{"compound": "AsP", "system": "substitutional Ge on the As site in a sheet, 6.25% Ge doping", "method": "LDA", "calculated maximum bandgap in the neighbourhood of the Fermi energy [eV]": 0.816, "calculated HOMO-LUMO energy gap ΔE_HL [eV]": 0.375}
{"compound": "Sn2Ge5Si5", "space_group": "P-4m2", "method": "HLE16", "calculated maximum bandgap in the neighbourhood of the Fermi energy [eV]": 0.697, "calculated HOMO-LUMO energy gap ΔE_HL [eV]": 0.697}
{"compound": "Mg2CdZn5O8", "space_group": "P3m1", "system": "neutral vacant Cd site, calculated in a cell of 64 atoms", "method": "LDA", "remark": "doubtful", "calculated maximum bandgap in the neighbourhood of the Fermi energy [eV]": 0.820}
{"compound": "CaCrP2O7", "space_group": "P-1", "system": "neutral O vacancy (site 2 of 7), 44-atom cell", "method": "HSE06", "remark": "not the ground state", "calculated maximum bandgap in the neighbourhood of the Fermi energy [eV]": 4.077, "calculated HOMO-LUMO energy gap ΔE_HL [eV]": 4.077, "net spin magnetization integrated over the cell [μ_B]": 16, "largest local spin magnetic moment μ_spin [μ_B]": 3.337}
{"compound": "LiLa2CuO2S2", "space_group": "P-4m2", "method": "r2SCAN", "calculated maximum bandgap in the neighbourhood of the Fermi energy [eV]": 2.455, "calculated HOMO-LUMO energy gap ΔE_HL [eV]": 2.455}
{"compound": "HP3-SiS2", "method": "DD-r²SCANH", "calculated maximum bandgap in the neighbourhood of the Fermi energy [eV]": 4.838, "calculated HOMO-LUMO energy gap ΔE_HL [eV]": 4.838}
{"compound": "wurtzite-stannite MgCu2SiS4", "system": "substitutional Lu on the Mg site, substitution level 1/4", "method": "HSE06", "calculated maximum bandgap in the neighbourhood of the Fermi energy [eV]": 2.566, "calculated HOMO-LUMO energy gap ΔE_HL [eV]": 0.384, "net spin magnetization integrated over the cell [μ_B]": 1, "largest local spin magnetic moment μ_spin [μ_B]": 0.269, "experimental value": "undoped MgCu2SiS4 (orthorhombic, Pmn21): band gap 3.2 eV"}
{"compound": "RbK3Cu2As2", "space_group": "Pm", "system": "Ag substituting for Cu, 1 in 8", "method": "PBEsol", "calculated maximum bandgap in the neighbourhood of the Fermi energy [eV]": 1.029, "calculated HOMO-LUMO energy gap ΔE_HL [eV]": 1.029}
{"compound": "Pb8S5Se3", "space_group": "P2/m", "system": "neutral vacant Pb site (site 3 of 3), calculated in a cell of 32 atoms", "method": "PBEsol", "calculated maximum bandgap in the neighbourhood of the Fermi energy [eV]": 0.205, "calculated HOMO-LUMO energy gap ΔE_HL [eV]": 0.000}
{"compound": "cinnabar HgTe", "system": "substitutional Mg on the Hg site, substitution level 1/12", "method": "HISS", "calculated maximum bandgap in the neighbourhood of the Fermi energy [eV]": 1.487, "calculated HOMO-LUMO energy gap ΔE_HL [eV]": 1.487, "experimental value": "undoped HgTe (F-43m): band gap 0 eV (a semimetal, at an unstated temperature)"}
{"compound": "Au4Hf2ZrSn4", "space_group": "Fmm2", "system": "substitutional Zn on the Sn site (site 1 of 2), substitution level 1/12", "method": "HSE06", "calculated maximum bandgap in the neighbourhood of the Fermi energy [eV]": 0.202}
{"compound": "SrPb2O2Cl2", "space_group": "C2/m", "system": "neutral vacant Pb site, calculated in a cell of 28 atoms", "method": "HSE06", "calculated maximum bandgap in the neighbourhood of the Fermi energy [eV]": 1.872, "calculated HOMO-LUMO energy gap ΔE_HL [eV]": 1.701}
{"compound": "InGa2TeSe2", "space_group": "P3m1", "system": "substitutional P on the Te site (site 2 of 2), substitution level 1/8", "method": "DD-RSH-CAM", "calculated maximum bandgap in the neighbourhood of the Fermi energy [eV]": 0.530, "calculated HOMO-LUMO energy gap ΔE_HL [eV]": 0.047, "largest local spin magnetic moment μ_spin [μ_B]": 0.218}
{"compound": "InGaAl2Sb4", "space_group": "Amm2", "system": "neutral Cu interstitial, 32-atom cell", "method": "r2SCAN", "calculated maximum bandgap in the neighbourhood of the Fermi energy [eV]": 0.447, "calculated HOMO-LUMO energy gap ΔE_HL [eV]": 0.000}
{"compound": "Ga4Al2N5P", "space_group": "Cm", "system": "neutral vacant Ga site (site 1 of 4), calculated in a cell of 36 atoms", "method": "HSE06", "remark": "doubtful: the moment doesn't fit the electron count, so bands are partly filled on this k-mesh", "calculated maximum bandgap in the neighbourhood of the Fermi energy [eV]": 0.690, "calculated HOMO-LUMO energy gap ΔE_HL [eV]": 0.000, "net spin magnetization integrated over the cell [μ_B]": 2, "largest local spin magnetic moment μ_spin [μ_B]": 0.594}
{"compound": "SnHfGe2O7", "space_group": "C2", "system": "neutral vacant Ge site, calculated in a cell of 33 atoms", "method": "HSE06", "calculated maximum bandgap in the neighbourhood of the Fermi energy [eV]": 3.025, "calculated HOMO-LUMO energy gap ΔE_HL [eV]": 3.025}
{"compound": "WMo3Se5Te3", "space_group": "Pm", "method": "HSE06", "calculated maximum bandgap in the neighbourhood of the Fermi energy [eV]": 1.240, "calculated HOMO-LUMO energy gap ΔE_HL [eV]": 1.240}
{"compound": "AgAlSnTe4", "space_group": "I-4", "system": "neutral vacant Te site, calculated in a cell of 35 atoms", "method": "HSE06", "calculated maximum bandgap in the neighbourhood of the Fermi energy [eV]": 1.045, "calculated HOMO-LUMO energy gap ΔE_HL [eV]": 1.045}
{"compound": "Sr3AlO4F", "space_group": "I4/mcm", "system": "substitutional La on the Sr site (10-fold site), substitution level 1/12", "method": "HSE06", "calculated maximum bandgap in the neighbourhood of the Fermi energy [eV]": 5.655, "calculated HOMO-LUMO energy gap ΔE_HL [eV]": 0.000}
{"compound": "CsScHgF6", "space_group": "P312", "system": "neutral interstitial H, calculated in a cell of 27 atoms", "method": "GW (G0W0@r²SCAN)", "remark": "doubtful", "calculated maximum bandgap in the neighbourhood of the Fermi energy [eV]": 3.406}
{"compound": "PbCd3SSe3", "space_group": "Pmm2", "method": "CAM-B3LYP", "calculated maximum bandgap in the neighbourhood of the Fermi energy [eV]": 3.886, "calculated HOMO-LUMO energy gap ΔE_HL [eV]": 3.886}
{"compound": "Zr3SSe5", "space_group": "P3m1", "method": "DD-r²SCANH", "calculated maximum bandgap in the neighbourhood of the Fermi energy [eV]": 1.126, "calculated HOMO-LUMO energy gap ΔE_HL [eV]": 1.126}
{"compound": "Pt2AgS4", "space_group": "P2/m", "method": "M11", "calculated maximum bandgap in the neighbourhood of the Fermi energy [eV]": 5.381, "calculated HOMO-LUMO energy gap ΔE_HL [eV]": 5.381}
{"compound": "Hg2NiTeO6", "space_group": "R-3", "system": "substitutional Al on the Hg site, substitution level 1/8", "method": "N12-SX", "remark": "not the ground state; doubtful: the moment doesn't fit the electron count, so bands are partly filled on this k-mesh", "calculated maximum bandgap in the neighbourhood of the Fermi energy [eV]": 1.584, "calculated HOMO-LUMO energy gap ΔE_HL [eV]": 0.000, "net spin magnetization integrated over the cell [μ_B]": 7.25, "largest local spin magnetic moment μ_spin [μ_B]": 1.714}